Computed values

At the PBEsol level, CoAgFe2 (space group Cmmm) shows a volume per atom of 12.6 Å^3/atom.

According to PBEsol, L12 triiron aluminide (space group Pm-3m) (ferromagnetic configuration) has a volume per atom of 11.8 Å^3/atom.

Measurements on YSb (Fm-3m) at ambient pressure find a volume of 29.28 Å³/atom (diffraction). At the PBE level, rock-salt yttrium antimonide (space group Fm-3m) (at 3 GPa) shows a volume per atom of 28.4 Å^3/atom.

At the rVV10 level, Ge2Au2Te5 (space group P-3m1) shows a volume per atom of 27.2 Å^3/atom.

At the PBEsol level, Li3InS2 (space group Cmme) shows a volume per atom of 25.2 Å^3/atom.

According to LDA, Sn2CdZnO6 (space group R3) has a volume per atom of 11.8 Å^3/atom.

Measurements on Fe2Ti (P63/mmc) find a volume of 13.00 Å³/atom (diffraction). According to PET-OMat-S (machine-learned potential), Fe2Ti (space group C2/m) (remark: not the ground state) has a volume per atom of 12.9 Å^3/atom.

According to LDA, NiPdRuSi6 (space group P3m1) has a volume per atom of 14.3 Å^3/atom.

According to PBEsol, ordered Hf0.5Zr0.5O2 (space group Cmmm) (uniaxial [001] strain of +0.8%) has a volume per atom of 12.6 Å^3/atom.

At the PBEsol level, Nb3Ti2CN4 (space group Immm) shows a volume per atom of 10.1 Å^3/atom.

According to PBEsol, WTi (space group P2_1/m) (+1.5% isotropic strain within the (001) plane) has a volume per atom of 15.9 Å^3/atom.

When unstrained LaCuOSe (P4/nmm) is measured, the volume is 18.19 Å³/atom (diffraction). At the PET-OMAD-S (machine-learned potential) level, lanthanum copper oxyselenide (space group P4/nmm) (-1% isotropic strain within the (001) plane) shows a volume per atom of 17.4 Å^3/atom.

According to PET-MAD-S 1.6 (machine-learned potential), MoZrN2 (space group P-6m2) has a volume per atom of 12.8 Å^3/atom.

At the PBEsol level, SmLaSb2Te2 (space group P4mm) (+0.75% biaxial strain in the (100) plane) shows a volume per atom of 29.5 Å^3/atom.

At the PBEsol level, HfSeN2S (space group I-4m2) shows a volume per atom of 15.4 Å^3/atom.

At the PET-MAD-S 1.6 (machine-learned potential) level, ordered Ge0.75Si0.25 (space group R3m) shows a volume per atom of 22.1 Å^3/atom.

Measurements on Nb (Im-3m) find a volume of 18.56 Å³/atom (diffraction). According to LDA, hcp niobium (space group P6_3/mmc) has a volume per atom of 17.5 Å^3/atom.

According to PW91, NbWAl (space group P-6m2) has a volume per atom of 17.0 Å^3/atom.

In experiments on unstrained BaZn2Sn2 (P4/nmm), the volume is 24.92 Å³/atom (diffraction). At the PBEsol level, BaZn2Sn2 (space group P4/nmm) (+2% biaxial strain in the (001) plane) shows a volume per atom of 25.4 Å^3/atom.

Experimentally, V2O3 (R-3c) has a volume of 9.91 Å³/atom (diffraction). At the PBE level, corundum-type vanadium sesquioxide (space group R-3c) shows a volume per atom of 9.9 Å^3/atom.

In experiments on unstrained NaInSe2 (R-3m), the volume is 23.79 Å³/atom (diffraction). According to revPBE+D3(BJ), NaInSe2 (space group R-3m) (-1.2% uniaxial strain along [1-100]) has a volume per atom of 23.5 Å^3/atom.

Experimentally, unstrained RhSi (P21/c) has a volume of 13.04 Å³/atom (diffraction). According to PBE, rhodium silicide (space group P2_1/c) (-1.5% isotropic strain within the (001) plane) has a volume per atom of 13.3 Å^3/atom.

According to PET-OMat-S (machine-learned potential), WTa (space group P4/mmm) has a volume per atom of 17.5 Å^3/atom.

At the r2SCAN+rVV10 level, ordered Hf0.25Zr0.75Se2 (space group P-3m1) (+1.5% isotropic strain within the (0001) plane) shows a volume per atom of 26.1 Å^3/atom.